LDA run on Nb5N6 (space group P63/mcm) finished: computed E_g = 0.0 eV
Tersoff (force field) run on 4H-SiC, under uniaxial strain of +1% in the [11-20] direction (remark: without LO-TO splitting) finished: maximum zone-center phonon frequency (no LO-TO splitting) = 970 cm^-1; vs expt.: unstrained SiC (3C (zinc blende), F-43m): highest zone-centre phonon = 797.5 cm⁻¹ (292 K, FTIR reflectance)
PW91 run on Sc2InN3 (space group P-3m1) finished: bulk modulus K = 184 GPa
optB88-vdW run on Zr6AlSiC4 (space group P-6m2) finished: heat of formation = -0.9 eV/atom
HSE06@PBE run on ordered Mg0.5Zn0.5GeO3 (space group R3) finished: computed E_g = 4.9 eV
GGA-PBE run on L12 MnPt3 finished: Drude plasma energy ħω_p averaged over directions = 5.945 eV, direction-averaged ρλ = 7.737 10⁻¹⁶ Ω m²
PBE+D3 run on 1T-SnSe2 (space group P-3m1) finished: mean atomic volume = 27 Å³/atom; vs expt.: volume = 25.73 Å³/atom (diffraction)
GGA-PBE run on LaPbAlNbO6 (space group F-43m), under 20 GPa pressure finished: a = 7.661 Å, theoretical density = 8.303 g/cm3, average nearest-neighbor distance = 2.033 Å, shortest La–neighbor distance in the first coordination shell = 2.709 Å, longest center-to-vertex distance in the La coordination polyhedron = 2.709 Å, relative volume change = -8.816 %
rigid-ion Morse (force field) run on ZrSi3O8 (space group Cmmm) finished: mean atomic volume = 9 Å³/atom
LDA run on ordered ZrTa0.5Nb0.5Si2 (space group P2/m), under biaxial strain of +2% in the (100) plane finished: density of states within about 0.2 eV of the Fermi energy = 0.580 states/eV per atom
GFN1-xTB (tight binding) run on HfTi5N6 (space group P2/m), -3.6% (001) biaxial strain, out-of-plane dimension fixed finished: strain energy = 41.88 meV atom⁻¹, mean in-plane stress (negative in compression) = -23.14 GPa
r²SCAN run on Na4LuCrO5 (space group Cmcm) finished: maximum atom-resolved spin moment = 2.820 μB
GGA-PBE run on Mg2SiO4 (space group I4/mmm) finished: heat of formation = -2.4 eV/atom; vs expt.: Mg2SiO4 (Pnma): formation enthalpy = -2174 kJ/mol (298 K)
HSE run on Al3P2Sb (space group P3m1) finished: computed E_g = 0.8 eV
PET-OMAD-S (machine-learned potential) run on Hg2MgS2Se (space group I-4m2) finished: shear modulus (VRH average) = 15.26 GPa, E_VRH = 41.88 GPa, single-crystal elastic constant C11 = 81.99 GPa, single-crystal elastic constant C12 = 35.84 GPa, single-crystal elastic constant C13 = 48.97 GPa, single-crystal elastic constant C33 = 60.35 GPa
SevenNet-0 (machine-learned potential) run on simple cubic Sb finished: bulk modulus K = 46 GPa; vs expt.: Sb (R-3m): bulk modulus = 38.3 GPa (measurement temperature between 1 and 300 K)
GGA-PBE run on Ge3Cr2As4 (space group P6_3/mmc) finished: a = 7.695 Å, lattice constant c = 6.644 Å
SevenNet-l3i5 (machine-learned potential) run on Al2PbSnO6 (space group Pmm2) (remark: without LO-TO splitting) finished: maximum zone-center phonon frequency (no LO-TO splitting) = 761 cm^-1
GGA-PBEsol run on In4CN3 (space group Pm-3m), keeping the Zr4CN3 lattice finished: density of states within about 0.2 eV of the Fermi energy = 0.297 states/eV per atom, shear modulus (VRH average) = 112.6 GPa, E_VRH = 289.2 GPa, single-crystal elastic constant C11 = 377.9 GPa, single-crystal elastic constant C12 = 145.7 GPa, single-crystal elastic constant C44 = 110.4 GPa
PET-MAD-S 1.6 (machine-learned potential) run on ZrSiC2 (space group P3m1) (remark: without LO-TO splitting) finished: maximum zone-center phonon frequency (no LO-TO splitting) = 890 cm^-1
GGA-PBEsol run on ordered Co2Hf0.5Zr0.5Ni2 (space group Cmmm), keeping the Co4HfZrSi4 lattice finished: density of states within about 0.2 eV of the Fermi energy = 1.076 states/eV per atom, spin polarization around the Fermi energy = -55.94 %, maximum atom-resolved spin moment = 1.334 μB
HSE06@PBE run on ordered Mg0.5Zn0.5O (space group P3m1), under biaxial strain of +2% in the (0001) plane finished: computed E_g = 3.4 eV; vs expt.: Mg0.5Zn0.5O (alloy): band gap = 4.5 eV (film)
GGA-PBEsol run on RuCoAl2 (space group P4/mmm), -1% uniaxial strain along [110] finished: density of states within about 0.2 eV of the Fermi energy = 0.601 states/eV per atom, average Fermi velocity = 4.006 10⁵ m/s, strain energy = 1.094 meV atom⁻¹, σ_uniaxial (tensile > 0) = -2.677 GPa
WC run on NbVC2 (space group R-3m) finished: mean atomic volume = 10 Å³/atom